Calculations on Ta substituting for Ti (site 3 of 3) in Li2Ti3O7 in P21/m (1 in 12) with PBEsol yield a substitution energy E_sub of 1.42 eV.
Calculations on the (010) surface of lead tin sulfide (Pb3SnS4) in #11 (10.3 Å film) with PET-MAD-S 1.6 (machine-learned potential) yield a surface energy per unit area of 0.41 J m⁻².
Calculations on neutral antisite aluminum on the indium sublattice (site 5 of 5) in AlIn5P5As in #6 (24-atom cell, from the pure elements) with PBEsol yield an E_form of -0.64 eV.
Calculations on magnesium palladium oxide (MgPdO3) in #148 with RPA@r²SCAN yield an enthalpy of formation of -1.48 eV atom⁻¹.
Calculations on the (100) surface of nickel gallium antimonide (Ni5Ga2Sb) in #139 (9.3 Å film) with r²SCAN+rVV10 yield an electron work function of 4.80 eV.
With r²SCAN+rVV10, we obtain for a (110)-oriented intermetallic Mo4Cr surface in #87 (14.6 Å film) a D(E) averaged from about 0.2 eV below to about 0.2 eV above EF of 0.735 states/eV per atom.
When K2SrTa2O7 (I4/mmm) is measured, the band gap is 3.8 eV (powder, diffuse reflectance). With HSE06, we obtain for K2SrTa2O7 in I4/mmm a theoretical max. energy gap near EF of 3.534 eV and a theoretical occupied-unoccupied gap of 3.534 eV.
With MS-B86bl, we obtain for the (101) surface of magnesium tantalum nitride (MgTaN2) in #141 (11.5 Å film) an electron work function of 2.68 eV.
With EAM (force field), we obtain for Fe6CoPt in P4/mmm a cell volume per atom of 11.5 Å3/atom.
Calculations on a freestanding sheet of arsenic(III) selenide in #164 (2 layers) with LDA yield a directionally averaged hole effective mass (harmonic mean) of 0.257 m_e.
With r2SCAN, we obtain for a substitutional germanium impurity at the antimony site in USbBi in #129 (1 in 8) a D(E) averaged from about 0.4 eV below to about 0.4 eV above EF of 0.947 states/eV per atom, an electron spin polarization in an energy window around EF of 3.75 %, a net spin magnetisation per cell of 0.266 μ_B and a maximum site-projected spin moment of 2.282 μ_B.
Calculations on Sc2Sb2Se3Te3 in #8 with r²SCAN+D3(BJ) yield a theoretical E_gap of 0.86 eV.